DFT results

1. SnSeTe, sheet: optB88-vdW calculated energy gap 0.0 eV
2. Ag1 Li1 Nb2 O6 [R32], at the lattice parameters of LiOs2AgO6: PBE calculated energy gap 1.4 eV
3. GeSb2S2Te2 [R3m], at 4 GPa: rev-vdW-DF2 calculated energy gap 0.0 eV
4. PdN6H12O4 [C2/m], on the lattice of NiN6H12O4: LDA (remark: doubtful: the cells may be in different spin or electronic states, so their differences needn't come from the stated change) calculated energy gap 0.0 eV
5. Hf1 O6 Pb2 Sn1 [Pmm2], +1.6% uniaxial strain parallel to [100]: HSE06@PBE calculated energy gap 3.5 eV
6. β-gallium sesquiselenide [Cc], (001)-plane biaxial strain: -2.25%, cell clamped out of plane: HSE06@PBE calculated energy gap 2.0 eV; vs experimental value: unstrained Ga2Se3 (β, Cc): band gap = 1.98 eV (300 K, indirect, optical absorption)
7. InI [Cmcm], at 3 GPa: HSE06@PBE calculated energy gap 1.0 eV
8. willemite-II trisilicon tetranitride, (001) in-plane biaxial strain of +2%: HSE06@PBE calculated energy gap 5.3 eV; vs experimental value: unstrained Si3N4 (amorphous): band gap = 5.0 eV (stoichiometric)
9. TaRuO4 [Pmn21]: HSEsol calculated energy gap 0.0 eV
10. calcium dihydride [P42/mnm], at 16 gigapascals: GW (G₀W₀@PBEsol) calculated energy gap 3.2 eV
11. Nb1 O4 V1 [Cmmm], (010) in-plane biaxial strain of -1%: PBE calculated energy gap 0.0 eV
12. antimony sulphoiodide [Pnma]: HSE06 calculated energy gap 2.2 eV; vs experimental value: optical gap = 1.95 eV (paraelectric, 300 K, optical absorption edge)
13. Ge1 Se3 Sn2 [P-3m1], (0001) in-plane biaxial strain of -0.75%: MS2 calculated energy gap 0.0 eV
14. Hf2 In1 Li1 O6 [R3], -2% uniaxial strain parallel to [0001]: PBE0@PBE calculated energy gap 6.5 eV
15. ordered Ga1.5Al0.5O3 [Cm], at 6 gigapascals: PBEsol calculated energy gap 2.9 eV; vs experimental value: Ga1.5Al0.5O3 (alloy, monoclinic beta, C2/m): band gap = 5.15 eV (film, XPS energy loss onset)
16. sodium ferrate(V) [Pmn21]: PBE calculated energy gap 0.3 eV
17. Lu2CoIn3 [P63/mmc], no spin: PBE calculated energy gap 0.0 eV
18. La1 Pt4 Sn4 Y1 [P4mm]: PBE calculated energy gap 0.0 eV
19. ordered ZrSe1.75S0.25, freestanding sheet, at the lattice parameters of Mo4Se7S: GFN1-xTB (tight binding) calculated energy gap 0.4 eV
20. Hf1 S1 Se3 Sn1, freestanding sheet, biaxially strained in plane by +3%: r2SCAN calculated energy gap 0.6 eV
21. La2WO6 [P212121]: PBE0@PBE calculated energy gap 5.9 eV
22. Mo1 N2 Zr1 [P-6m2]: MS2 calculated energy gap 0.0 eV
23. Ag1 In1 S1 Se1 [I212121]: vdW-DF-cx calculated energy gap 0.2 eV
24. ordered Ge0.375Si0.625 [P3m1]: HSE06 calculated energy gap 0.8 eV
25. LiBeAs [P4/nmm], +1% uniaxial strain along [100]: GW (G₀W₀@PBE) calculated energy gap 1.6 eV
26. Ga3BIn [Pm-3m]: WC calculated energy gap 0.0 eV
27. Hf1 O6 Pb2 Ta1 [P4/mmm], (001) in-plane biaxial strain of -0.5%: PBE calculated energy gap 0.0 eV
28. Ga2 Nb1 Ni9 [P4/mmm], (001) in-plane biaxial strain of +1%: PBEsol calculated energy gap 0.0 eV
29. Fe2 Pd3 Pt3 [P4mm], at the lattice parameters of Fe2Pt3Ni3: PBE calculated energy gap 0.0 eV
30. ordered Hf0.5Zr0.25Ti0.25O2 [R3m], at 8 gigapascals: PBE calculated energy gap 2.0 eV
31. Al1 Ga2 In3 Se6, freestanding sheet, biaxially strained in plane by +1.2%: HSE06@PBE calculated energy gap 2.3 eV
32. Al1 N3 Sc2 [Immm], +1% uniaxial strain parallel to [001]: LDA calculated energy gap 0.4 eV